Calculated properties

We ran r2SCAN+rVV10 on the (100) face of cubic Ac₄Si₃ (space group #220) and found that its E_surf is 1.00 J/m^2. When interstitial F in double perovskite NbScBa₂O₆ is calculated with r2SCAN, against HSE06's band edges, the donor CTL below the CB minimum is 1.93 eV, the acceptor ionization energy is 2.29 eV and the deepest defect transition level, from the nearer of the VBM and CBM is 1.93 eV. When cubic YCs₃F₆ (space group #206) is calculated with r2SCAN+rVV10, the ρ is 3.98 g cm⁻³, the energy relative to the most stable decomposition products is 63 meV atom⁻¹ and the atomisation energy per atom is 4.76 eV/atom. When the (201) face of monoclinic Sn₂RbCsP₂ (space group #11) is calculated with r2SCAN, the E_surf is 0.25 J/m^2. When rock-salt SnSe (space group Fm-3m) is calculated with r2SCAN+rVV10, the K0 is 56 GPa. In the lab, SnSe (alpha-SnSe, GeS type, orthorhombic Pnma) shows a bulk modulus of 31.1 GPa (synchrotron powder XRD in DAC). We ran r2SCAN on the (10-1) surface of Ti10O19 (space group C2/m) and found that its work function φ is 3.98 eV. We ran r2SCAN+rVV10 on the (10-13) surface of K2SbOF5 (space group P31) and found that its E_surf is 0.32 J/m^2. When orthorhombic Ta₂Mg₂SrBaN₆ (space group #59) is calculated with PBEsol, the calculated minimum direct energy gap is 1.20 eV. When the (001) face of orthorhombic GaCoMgO₄ (space group #74) is calculated with r2SCAN, the adsorption energy of CO at a cation site is -1.43 eV. When tetragonal HgRaTe₂ (space group #140) is calculated with G0W0 with spin-orbit coupling, the calculated E_gap is 1.08 eV. We ran HSE06 on triclinic C₃H₃N₃S₃ (space group #2) and found that its calculated minimum direct energy gap is 3.09 eV. We ran r2SCAN on the (111) face of CaF2-type Ga₂Pt and found that its work function φ is 4.33 eV. When tetragonal HgCuAgGeS₄ (space group #82) is calculated with HSE06, the atomic volume is 21.7 Å^3/atom. When the (101) face of tetragonal hafnium oxide is calculated with r2SCAN, the E_surf is 1.31 J/m^2. We ran r2SCAN on the (110) face of cubic AlZnCuNi (space group #216) (remark: on (110), next to Al, Cu and Ni) and found that its r2SCAN final-state (FS) energy of H₂ split into neighbouring adsorbates is -0.58 eV. We ran r2SCAN on orthorhombic Ca₄NaSiS₄ (space group #50) and found that its magnetic moment is 0.00 μB per atom. When Ca3Y3ScMg22 (space group R3m) is calculated with r2SCAN, the ρ is 2.14 g cm⁻³, the energy relative to the most stable decomposition products is 34 meV atom⁻¹, the atomisation energy per atom is 2.13 eV/atom and the DOS at the Fermi level is 0.73 per eV per atom. When Ba4Pt3CuAlSi3 (space group R3) is calculated with r2SCAN, the K0 is 67 GPa. We ran r2SCAN on tetragonal LaB₂C₂ (space group #127) and found that its modulus of rigidity is 120 GPa and its Young's modulus is 291 GPa. We ran r2SCAN on trigonal LuBaHO₂ (space group #154) and found that its K0 is 94 GPa. We ran learned potential, on a structure that it relaxed and DFT didn't on the (0001) face of trigonal ScGe₄Te₂ (space group #164) and found that its MLIP adsorption energy of H₂O at the MLIP-relaxed geometry, without DFT relaxation is -0.13 eV. When HfNbO4 (space group P21212) is calculated with r2SCAN (remark: the magnetic order is undecided), the magnetic moment is 0.17 μB per atom. We ran r2SCAN on orthorhombic Pt₂Zn₃MgO₈ (space group #35) and found that its ρ is 7.89 g cm⁻³, its energy relative to the most stable decomposition products is 22 meV atom⁻¹ and its atomisation energy per atom is 4.29 eV/atom. We ran r2SCAN+rVV10 on the (051) surface of HgBe4Te5 (space group C222) and found that its ionisation energy is 5.45 eV.